Simulation summary

We ran GGA-PBEsol on ordered W₀.₅Mo₀.₅O₃ in Pmm2, no. 25 ((001)-plane biaxial strain: +2.4%, cell clamped out of plane) (remark: doubtful: the gap is so narrow that the bands may be crossed or inverted) and found that its computed minimum vertical band gap is 0.576 eV.
We ran GGA-PBE on ordered Sn₀.₅Si₀.₅O₂ in Cc, no. 9 (-1.5% uniaxial strain parallel to [100]) and found that its computed minimum vertical band gap is 2.874 eV.
We ran LAK on CsMnBi in P4/nmm and found that its computed minimum vertical band gap is 0.652 eV.
When SrZrO3 in Cmcm is calculated with HSE06@PBE, the computed minimum vertical band gap is 5.482 eV.
We ran GGA-PBE on normal spinel MgGa₂O₄ ((001) in-plane biaxial strain of -3%) and found that its computed minimum vertical band gap is 2.949 eV.
We ran DFT-LDA on Ga₂PF in R3m, no. 160 and found that its computed minimum vertical band gap is 0.796 eV.
When ordered W₀.₅Mo₀.₅SeTe in P3m1, no. 156 is calculated with HSE06@PBE, the computed minimum vertical band gap is 0.997 eV.
When Y₂SSe₂ in P6̄m2, no. 187 ((0001) in-plane biaxial strain of -1%) is calculated with GW (G₀W₀@PBE), the computed minimum vertical band gap is 2.879 eV.
When Sc₂ZnSnO₆ (scandium zinc tin oxide) in P6̄m2, no. 187 (at a pressure of 8 GPa) is calculated with GGA-PBEsol, the computed minimum vertical band gap is 0.608 eV.
We ran GW (G₀W₀@PBE) on Pb₂SnTiO₆ (lead tin titanium oxide) in R3m, no. 160 and found that its computed minimum vertical band gap is 3.709 eV.
When ordered CaCl₁.₅Br₀.₅ in P3m1, no. 156 is calculated with r2SCAN+D3(BJ), the computed minimum vertical band gap is 5.938 eV.
We ran HSE06@PBE on ordered In₀.₂₅Ga₀.₇₅Se₀.₅S₀.₅ in P3m1, no. 156 ((101̄0) in-plane biaxial strain of +3.6%) and found that its computed minimum vertical band gap is 1.427 eV.
We ran SCAN on BaCO₃ in Pnma, no. 62 and found that its computed minimum vertical band gap is 4.949 eV.
When ordered Si₀.₅Ge₀.₅ in R3̄m, no. 166 ((0001) in-plane biaxial strain of +1%) is calculated with PBE+SOC, the computed minimum vertical band gap is 0.202 eV.
We ran HSE06@PBE on BaGa₂As₂ (barium gallium arsenide) in P2₁/c, no. 14 ((010) in-plane biaxial strain of -3%) and found that its computed minimum vertical band gap is 1.872 eV.
We ran HSE06@PBE on NaSbTe2 in R-3m and found that its computed minimum vertical band gap is 1.492 eV. In the lab, NaSbTe2 (alloy, Fm-3m) shows a band gap of 0.47 eV.
We ran WC on ordered Na₀.₈Li₀.₂F in R3̄m, no. 166 and found that its computed minimum vertical band gap is 6.431 eV.
We ran HSE on beta-HfNI and found that its computed minimum vertical band gap is 3.025 eV.
We ran DFT-LDA on Ba₂TiSnO₆ (barium titanium tin oxide) in Fm3̄m, no. 225 ((110) in-plane biaxial strain of +2.25%) and found that its computed minimum vertical band gap is 2.345 eV.
We ran WC on HfWO₅ (hafnium tungsten oxide) in Pm, no. 6 ((100)-plane biaxial strain: +4.5%, cell clamped out of plane) (remark: doubtful: the gap is so narrow that the bands may be crossed or inverted) and found that its computed minimum vertical band gap is 0.200 eV.
We ran HSE06@PBE on K6TaNbSe16 in C2 (-2% biaxial strain in the (001) plane) and found that its computed minimum vertical band gap is 1.795 eV.
When ScAl5N6 in R3 is calculated with GW (G₀W₀@PBE), the computed minimum vertical band gap is 5.211 eV.
When Li2NbAsO6 in R3 is calculated with HSE06@PBE, the computed minimum vertical band gap is 4.865 eV.
We ran GLLB-SC on alpha-Al₂O₃ ((0001) in-plane biaxial strain of -2.4%) and found that its computed minimum vertical band gap is 9.807 eV. Experiment gives unstrained Al2O3 (α, R-3c) a band gap of 8.7 eV (single crystal).
We ran DFT-LDA on BN in Fmm2 (-1.2% biaxial strain in the (010) plane) and found that its computed minimum vertical band gap is 4.435 eV. Experimentally, BN (hexagonal layered, P63/mmc) has a smallest direct gap of 6.36 eV (film, 300 K, photocurrent excitation spectroscopy).
When BiNbO₄ (bismuth niobium oxide) in Cmmm, no. 65 is calculated with GGA-PBEsol, the computed minimum vertical band gap is 1.345 eV. Measurements on BiNbO4 (P-1) find an optical gap of 3.36 eV (at an unstated temperature, by diffuse reflectance, on a polycrystal).
We ran HSE06@PBE on ZnSnO3 in C2/m and found that its computed minimum vertical band gap is 2.615 eV. Experimentally, ZnSnO3 (R-3) has an optical gap of 3.7 eV (at an unstated temperature, by optical absorption).
We ran HSE on Sr₃HfTi₂O₉ (strontium hafnium titanium oxide) in P4/mmm, no. 123 and found that its computed minimum vertical band gap is 3.537 eV.
We ran HSE on In₂AlN₃ (indium aluminum nitride) in P3m1, no. 156 and found that its computed minimum vertical band gap is 1.020 eV.
We ran HSE06@PBE on BaPbF₄ (barium lead fluoride) in P4/nmm, no. 129 and found that its computed minimum vertical band gap is 5.178 eV.
We ran HSEsol on YTaO₄ (yttrium tantalum oxide) in P4̄m2, no. 115 and found that its computed minimum vertical band gap is 4.224 eV. Experiment gives YTaO4 (C2/c) an optical gap of 5.0 eV (single crystal, absorption edge from Tauc plots of polarized transmittance).
When 4H-SiC in P63mc (+2.4% biaxial strain in the (0001) plane) is calculated with r²SCAN, the computed minimum vertical band gap is 3.724 eV. As measured, unstrained SiC (cubic, F-43m) has a smallest direct gap of 6.0 eV (300 K).